{"formula": "α-CaB2H8", "sg": "Fddd", "case": "neutral Ca_i center, 44-atom cell", "xc": "r²SCAN", "remark": "doubtful", "total spin magnetic moment of the cell [Bohr magnetons]": 0.444, "maximum local spin moment [Bohr magnetons]": 0.062}
{"formula": "tetragonal TiSiO4 (titanium orthosilicate)", "sg": "P-421m", "xc": "HSE06", "calculated lowest direct bandgap [eV]": 3.399}
{"formula": "RuNi2Cu", "sg": "R3m", "case": "(11-20) surface, 3.8 Å film", "xc": "r²SCAN", "average distance from each atom to its closest neighbor [Å]": 2.371, "height difference between the highest and lowest nuclei in the film [Å]": 2.427, "shortest nearest-neighbor distance [Å]": 2.256}
{"formula": "SnGeN2", "sg": "Ima2", "xc": "PBEsol", "reciprocal of the direction-averaged inverse hole effective mass [m_e]": 0.575}
{"formula": "cubic Cr6AlP", "sg": "Pm-3", "case": "Cu_Cr center, 1 in 24", "xc": "r2SCAN+rVV10", "substitutional energy [eV]": 1.54}
{"formula": "FeSi2", "sg": "P4/mmm", "case": "Ag substituting for Si, 1 in 16", "xc": "MS-PBEl", "DOS within ~0.4 eV of E_F [states/eV per atom]": 0.242}
{"formula": "AcTlI", "case": "freestanding sheet", "xc": "HSE06", "cell parameter a [Å]": 4.841, "thickness d from the bottommost to the topmost atom [Å]": 8.580}
{"formula": "Y3NiGa3Sn2", "sg": "P31m", "case": "neutral Y-on-Ga antisite, 27-atom cell", "xc": "PBEsol", "DOS within ~0.4 eV of E_F [states/eV per atom]": 0.506}
{"formula": "ZrP2O6F2", "sg": "P-3m1", "case": "sheet, 1 layer", "xc": "rev-vdW-DF2", "electron affinity χ [eV]": 3.91}
{"formula": "orthorhombic IrCuB", "sg": "Fdd2", "xc": "r²SCAN", "cell parameter a [Å]": 8.680, "b [Å]": 9.940, "c-axis lattice parameter [Å]": 6.505, "theoretical density [g/cm³]": 12.62, "average distance from each atom to its closest neighbor [Å]": 2.104, "shortest nearest-neighbor distance [Å]": 2.051, "observed": "a = 8.728, b = 9.963, c = 6.483 Å (diffraction, on the paper's own axes)"}
{"formula": "monoclinic HfCl2Br2", "sg": "P2/c", "case": "Te_Br center, 1 in 12", "xc": "PBE0", "calculated ε(lowest unoccupied) − ε(highest occupied) [eV]": 2.093, "total spin magnetic moment of the cell [Bohr magnetons]": 1, "maximum local spin moment [Bohr magnetons]": 0.517}
{"formula": "cubic Mn3Rh", "sg": "Pm-3m", "xc": "PBEsol", "cell volume per atom [Å^3/atom]": 11.2}
{"formula": "(11-20) hexagonal ZrAuIn surface", "sg": "P63mc", "case": "9.1 Å film", "xc": "LDA", "remark": "doubtful: it includes the strain energy of another functional's geometry", "surface energy per unit area [J m⁻²]": 1.88}
{"formula": "hexagonal Zr2Co12P7", "sg": "P-6", "case": "B_P center (site 1 of 3), 1 in 14", "xc": "r²SCAN", "remark": "doubtful: the average over energy may be far from the value at the Fermi level itself, and can even change the other way", "spin polarization near the Fermi level [%]": 13.20}
{"formula": "(11-20) rhombohedral MgY2GeO6 surface", "sg": "R-3", "case": "8.1 Å film", "xc": "r2SCAN+rVV10", "surface energy per unit area [J m⁻²]": 1.50}
{"formula": "(100) tetragonal BaRuP surface", "sg": "P4/nmm", "case": "4.0 Å film", "xc": "LDA", "work function [eV]": 3.73}